DFT results

Compound & Space group & Case & Method & Remark & Result & lab value \\
\hline
GeSc$_2$Se$_2$Te$_2$ & R3m & (0001) biaxial strain, ε = +3% & rVV10 & - & calculated energy band gap 0.0 eV & - \\
tetragonal perovskite O$_3$RuSr & I4/mcm & (110) biaxial strain, ε$_∥$ = +1.5%, ε$_⊥$ = 0 & r2SCAN & - & average distance from each atom to its closest neighbor 2.120 Å; shortest center-to-vertex distance in the Ru coordination polyhedron 1.985 Å; longest Ru bond length in the first coordination shell 2.027 Å & - \\
CuGaHfO$_6$Ti & R3 & - & SevenNet-l3i5 (machine-learned potential) & - & bulk modulus B$_0$ 148 GPa & - \\
Al$_2$B$_3$N$_4$P & Imm2 & under +2.25% shear between [001] and [100] & revTPSS & - & calculated energy band gap 0.8 eV & - \\
HfO2 & Pca21 & +1.6% uniaxial strain along [010] & PET-MAD-S 1.6+D3(BJ) (machine-learned potential) & - & strain-induced change in total energy 3.047 meV/atom; uniaxial stress (tension positive) 5.591 GPa & - \\
magnesium zinc oxide Mg$_5$ZnO$_6$ & C2/m & - & PBEsol & - & V/N 9 Å³ per atom & - \\
KSnS2 & R-3m & +1% uniaxial strain along [0001] & PBEsol & - & lattice parameter a 3.927 Å; cell parameter along the c axis 22.34 Å; theoretical density 3.705 g/cc; average distance from each atom to its closest neighbor 2.835 Å; shortest center-to-vertex distance in the K coordination polyhedron 3.169 Å; longest K bond length in the first coordination shell 3.169 Å & unstrained KSnS2 (R-3m): a = 3.67, c = 25.61 Å (diffraction) \\
TaMo2SnSe3S5 & P3m1 & - & PBE+D3(BJ) & - & lattice parameter a 3.319 Å; cell parameter along the c axis 24.81 Å; theoretical density 6.236 g/cc; average distance from each atom to its closest neighbor 2.503 Å & - \\
CoZnO2 & Cm & - & BLYP & - & electronic density of states near the Fermi level (within about 0.4 eV) 0.373 states/eV per atom; spin polarization ratio near the Fermi energy -95.42 %; maximum local spin moment 2.569 μ_B & - \\
CaSrSn2O6 & P4/mmm & - & rigid-ion Morse (force field) & without LO-TO splitting & highest phonon wavenumber at q = 0 (without LO–TO splitting) 783 1/cm & - \\
strontium zinc tin oxide SrZnSn$_2$O$_6$ & R3 & in the ZnCdSn$_2$O$_6$ lattice & PBE & doubtful & hole effective mass (harmonic mean over directions) 1.747 m₀ & - \\
Ge$_5$Si & P3m1 & at p = 1.5 GPa & PBE0 & - & calculated lowest direct bandgap 1.852 eV & - \\
rock-salt HfC & Fm-3m & +2% uniaxial strain along [001] & PBEsol & without LO-TO splitting & highest phonon wavenumber at q = 0 (without LO–TO splitting) 476 1/cm & - \\
Ni$_2$OSe & R$\bar{3}$m & - & PW91 & - & electronic density of states near the Fermi level (within about 0.2 eV) 0.740 states/eV per atom; average band velocity magnitude at E$_F$ 3.180 10⁵ m/s & - \\
potassium copper arsenide KCu$_4$As$_2$ & R$\bar{3}$m & (0001) biaxial strain, ε = +1.5% & PBEsol & - & electronic density of states near the Fermi level (within about 0.2 eV) 0.306 states/eV per atom & - \\
cadmium zinc oxide Cd$_3$Zn$_2$O$_5$ & R$\bar{3}$m & - & r2SCAN & - & V/N 12 Å³ per atom & - \\
Ga3As2Sb & I-4m2 & - & LDA & - & V/N 24 Å³ per atom & - \\
α-BiLi & - & at p = 2 GPa & r2SCAN & - & average band velocity magnitude at E$_F$ 14.75 10⁵ m/s & - \\
MoS$_3$Se$_3$W$_2$ & - & sheet, in-plane strain: +1%, biaxial & GFN1-xTB (tight binding) & doubtful & hole effective mass (harmonic mean over directions) 1.526 m₀ & - \\
H3InO3 & P21/c & - & HSE06@PBE & - & calculated lowest direct bandgap 4.691 eV & H3InO3 (Im-3): band gap 5.17 eV \\
AlB5P6 & Amm2 & - & PBE+D3(BJ) & - & longest B bond length in the first coordination shell 1.941 Å & - \\
AlAsInN & R3m & in the InGaNAs lattice & MS2 & - & electronic density of states near the Fermi level (within about 0.2 eV) 0.306 states/eV per atom & - \\
Ta-W compound TaW$_3$ & R$\bar{3}$m & - & PBEsol & - & V/N 17 Å³ per atom & - \\
D022 Ni$_3$V & - & - & r2SCAN & - & electronic density of states near the Fermi level (within about 0.2 eV) 0.603 states/eV per atom; average band velocity magnitude at E$_F$ 2.940 10⁵ m/s & - \\
zirconium tungsten titanium silicide ZrW$_4$Ti$_3$Si$_8$ & Pm & under uniaxial strain of -1.5% in the [100] direction & PBE & - & electronic density of states near the Fermi level (within about 0.4 eV) 0.599 states/eV per atom; maximum local spin moment 0.000 μ_B; strain-induced change in total energy 1.719 meV/atom; uniaxial stress (tension positive) -2.686 GPa & - \\
Li2TaNbO6 & C2 & - & LAK & doubtful: it includes the strain energy of another functional's geometry & E$_f$ -2.9 eV per atom & - \\
monoclinic Ga$_2$S$_3$ & - & - & r²SCAN+rVV10 & - & electron band mass 0.26 m₀ & - \\
strontium titanium ruthenium oxide Sr$_2$TiRuO$_6$ & P4/mmm & - & PBEsol & doubtful & V/N 12 Å³ per atom & - \\
copper cadmium tin oxide Cu$_2$CdSnO$_4$ & P$\bar{3}$m1 & at p = 5 GPa & PBE+D3(BJ) & - & net spin moment 0.1 μB/atom & - \\
As$_2$B$_3$N$_6$Y & P3m1 & at p = 8 GPa & LDA & - & electronic density of states near the Fermi level (within about 0.4 eV) 0.242 states/eV per atom & - \\
Ga2AlP3 & Cmc21 & +2.4% biaxial strain in the (100) plane, other dimensions held & PBEsol & - & electron band mass 0.34 m₀ & - \\
GeMgO$_2$ & P4mm & - & PBE+D3(BJ) & - & calculated lowest direct bandgap 2.067 eV & - \\